{"formula": "ε-GaSe", "observed": "volume = 24.14 Å³/atom (diffraction)", "xc": "PET-OMAD-S+D3(BJ) (machine-learned potential)", "V/N [Å³/atom]": 22.9}
{"formula": "CaYAsS", "sg": "P4/mmm, no. 123", "xc": "GGA-PBEsol", "compression modulus [GPa]": 72}
{"formula": "Na2CaNI", "sg": "P4/mmm, no. 123", "case": "uniaxial [100] strain of -1.5%", "xc": "mBJ", "calculated lowest direct bandgap [eV]": 1.365}
{"formula": "Ni3Cu3Sn2", "sg": "Pm", "xc": "MACE-MPA-0 (machine-learned potential)", "remark": "without LO-TO splitting", "ω_max(Γ) [cm^-1]": 214}
{"formula": "LaYAu2Bi4", "sg": "P4mm, no. 99", "case": "+2% [100] uniaxial strain, lateral dimensions fixed", "xc": "PET-OMat-S (machine-learned potential)", "strain energy per atom [meV/atom]": 2.734, "uniaxial stress σ (positive in tension) [GPa]": 1.561}
{"formula": "ordered Ge0.5Si0.5O2", "sg": "Cmmm, no. 65", "xc": "rev-vdW-DF2", "V/N [Å³/atom]": 8.8}
{"formula": "beta-NaFeO2-type LiInS2", "case": "under +1.5% shear between [100] and [010]", "xc": "GGA-PBE", "⟨dNN⟩ [Å]": 2.465, "d_min(S–first shell) [Å]": 2.451, "maximum distance from S to its first-shell neighbors [Å]": 2.502}
{"formula": "Cu2Co3Ni3", "sg": "P-4m2", "xc": "EAM (force field)", "compression modulus [GPa]": 167}